Calculated properties

- GeSi3C4 in Cm: HSE06@PBE theoretical direct gap Eg,dir 3.779 eV
- GaAlSb2 in R3m, (0001)-plane biaxial strain: +0.5%: SCAN (remark: doubtful: the gap is so narrow that the bands may be crossed or inverted) theoretical direct gap Eg,dir 0.158 eV
- HfZrSiGeO8 in I-4, shear strain of +3.38% between the [110] and [001] directions: PBE0@PBE theoretical direct gap Eg,dir 7.008 eV
- K3GaSe3 in P21/c: HSE06 theoretical direct gap Eg,dir 3.139 eV
- Sc2Ge2Te5 in P-3m1, external pressure of 4 GPa: PBEsol0 theoretical direct gap Eg,dir 1.414 eV
- Mo3S5Se, atomically thin sheet: HSE06 theoretical direct gap Eg,dir 2.314 eV
- Hf2SnO6 in I4/mmm: PBEsol theoretical direct gap Eg,dir 1.928 eV
- alpha-Si3N4, (0001)-plane biaxial strain: +3%: LDA theoretical direct gap Eg,dir 3.959 eV [lab value: unstrained Si3N4 (P31c): optical gap 5.6 eV (powder, diffuse reflectance edge)]
- TiSnS4 in Pc, using the ZrSnS4 cell parameters: HSE06 theoretical direct gap Eg,dir 0.703 eV
- YAlO3 in R-3c, uniaxial strain ∥ [0001]: -2.4%: LDA theoretical direct gap Eg,dir 4.937 eV
- Pb2TiHfO6 in Pmm2, (001)-plane biaxial strain: -2%: optB88-vdW theoretical direct gap Eg,dir 2.522 eV
- ZrP2S6 in Fdd2, (100)-plane biaxial strain: +1.2%: HSE06@PBE theoretical direct gap Eg,dir 3.230 eV
- GaInO3 in C2/m: HSE06@PBE theoretical direct gap Eg,dir 3.029 eV [lab value: band gap 3.3 eV (β-Ga2O3 type, approximate)]
- InGaAlP3 in Cm: rSCAN theoretical direct gap Eg,dir 2.023 eV
- GeSi4C5 in Cm, external pressure of 4 GPa: PBE theoretical direct gap Eg,dir 1.994 eV
- Zn10SSe8Te in Cm: PBEsol theoretical direct gap Eg,dir 0.901 eV